r2SCAN predicts that BaRuOsO$_{6}$ (space group P2/m, no. 10) has a computed energy gap of 0.6 eV.

HSE06 predicts that LiFeS$_{2}$ (space group I222, no. 23) has a computed energy gap of 2.4 eV.

r²SCANh predicts that ZnBeSe$_{2}$ (space group Pmc2$_{1}$, no. 26) has a computed energy gap of 3.6 eV.

r2SCAN predicts that Lu3AuN (space group #62) (spin-restricted) has a computed energy gap of 0.0 eV.

GW (G0W0@r²SCAN) predicts that Rb$_{3}$CuC$_{4}$ (space group R-3m, no. 166) (start: r²SCAN) has a computed energy gap of 4.7 eV.

HSE06 predicts that MnHfO$_{3}$ (space group R32, no. 155) has a computed energy gap of 4.5 eV.

r2SCAN gives zinc titanium nitride (space group P3m1, no. 156) a computed energy gap of 1.4 eV.

HSE06 gives K$_{2}$PtH$_{4}$ (space group I4/mmm, no. 139) a computed energy gap of 3.7 eV.

r²SCANh predicts that silver thioaluminate (space group P3m1, no. 156) has a computed energy gap of 2.9 eV. In experiments on AgAlS2 (I-42d), the band gap is 3.13 eV (single crystal, room-temperature gap).

r2SCAN predicts that Bi2CuO4 (space group C2/c) has a computed energy gap of 1.3 eV. As measured, Bi2CuO4 (P4/ncc) has a band gap of 1.8 eV (p-type).

r²SCAN+U gives NaMn2O4 (space group C2/m) a computed energy gap of 0.8 eV.

r2SCAN gives VFeCoBe (space group R-3m) a computed energy gap of 0.1 eV.

HSE06 predicts that TiSn$_{2}$O$_{4}$ (space group P2$_{1}$/c, no. 14) has a computed energy gap of 2.3 eV. As measured, TiSn2O4 (P42/mbc) has a band gap of 1.5 eV (powder, surface photovoltage spectroscopy).

r2SCAN gives NaLi(O2)2 (space group C2) a computed energy gap of 0.1 eV.

r2SCAN predicts that NaAlGe$_{2}$O$_{6}$ clinopyroxene has a computed energy gap of 4.2 eV.

DD-r²SCANH with spin-orbit coupling gives Cu$_{5}$ScS$_{4}$ (space group P-42m, no. 111) a computed energy gap of 1.9 eV.